Simulation summary

## La<sub>2</sub>CoAg intermetallic [P2<sub>1</sub>/m]
PET-OMat-S (machine-learned potential) results
remark: doubtful: it relaxed to a cell whose proportions differ from the given one's by over 8%
volume per atom: 25.8 Å3/atom

## Sn6Ge5Si [P3m1], -2.4% biaxial strain in the (0001) plane
r2SCAN results
volume per atom: 27.6 Å3/atom

## ZnTiCl6 [Fm-3m]
r2SCAN results
volume per atom: 27.3 Å3/atom

## strontium indium gallium oxide (Sr<sub>2</sub>In<sub>3</sub>GaO<sub>8</sub>) [R-3m]
HSE06 results
volume per atom: 14.4 Å3/atom

## indium aluminum sulfide (In<sub>2</sub>AlS<sub>4</sub>) [I-4]
MS-B86bl results
volume per atom: 27.0 Å3/atom

## Ta<sub>3</sub>NbMo<sub>2</sub> intermetallic [P4/mmm]
TM results
volume per atom: 17.0 Å3/atom

## La4SbP2Te [P2/m]
PBEsol results
volume per atom: 29.7 Å3/atom

## Au2InGaTe4 [I-42m]
PBEsol results
volume per atom: 31.0 Å3/atom

## Na2MoF6 [P-31m], -0.75% biaxial strain in the (10-10) plane
r2SCAN results
volume per atom: 13.2 Å3/atom

## ruthenium tetraphosphide [C222<sub>1</sub>]
HSE12s+SOC results
volume per atom: 15.2 Å3/atom
experiment: RuP4 (P-1): volume 15.44 Å³/atom (diffraction)

## NaAcPb₂S₄ [Cccm]
HSE06 results
volume per atom: 26.8 Å3/atom

## C3H3BrO2 [Cmc21], at 3 GPa
rVV10 results
volume per atom: 10.3 Å3/atom
experiment: C3H3BrO2 (Cmc21) at ambient pressure: volume 12.60 Å³/atom (291 K, diffraction)

## Ca<sub>5</sub>Au<sub>4</sub>Mg intermetallic [P4/mmm], -2.4% axial strain in the [001] direction
r2SCAN results
volume per atom: 24.8 Å3/atom

## In<sub>4</sub>Al<sub>3</sub>N<sub>2</sub>Sb<sub>5</sub> [R3m]
r2SCAN results
volume per atom: 26.7 Å3/atom

## Ga<sub>3</sub>AlP<sub>2</sub>As<sub>2</sub> [Fmm2], biaxially strained by +1% in the (100) plane
HSE06 results
volume per atom: 21.9 Å3/atom

## Al4Se4BrClI2 [P1]
r2SCAN+D3(BJ) results
volume per atom: 30.1 Å3/atom

## calcium tantalum oxide (CaTaO<sub>2</sub>) [C2/m]
PBEsol results
remark: doubtful: it relaxed to a cell whose proportions differ from the given one's by over 8%
volume per atom: 11.5 Å3/atom

## Au<sub>3</sub>In intermetallic [I4/mmm]
MACE-MPA-0 (machine-learned potential) results
volume per atom: 19.0 Å3/atom
experiment: Au3In (Pmmn): volume 17.98 Å³/atom (diffraction)

## C<sub>28</sub>H<sub>30</sub>O<sub>2</sub>S<sub>2</sub> [P-1]
PET-OMat-S+D3(BJ) (machine-learned potential) results
volume per atom: 9.2 Å3/atom
experiment: volume 9.95 Å³/atom (293 K, diffraction)

## Pt<sub>5</sub>Zn<sub>3</sub> intermetallic [R-3m]
PBEsol results
volume per atom: 14.4 Å3/atom

## Al<sub>2</sub>PAs [Pmn2<sub>1</sub>]
GFN1-xTB (tight binding) results
volume per atom: 21.4 Å3/atom

## TiWS2Se2 [P-3m1], +1% biaxial strain in the (0001) plane
HSE06+D3(BJ) results
volume per atom: 18.8 Å3/atom

## rubidium lead telluride (Rb<sub>2</sub>Pb<sub>3</sub>Te<sub>5</sub>) [C2/m]
PBEsol results
volume per atom: 39.0 Å3/atom

## Fe<sub>5</sub>Pt<sub>4</sub>Ni intermetallic [P4/mmm]
HSE06 results
volume per atom: 13.8 Å3/atom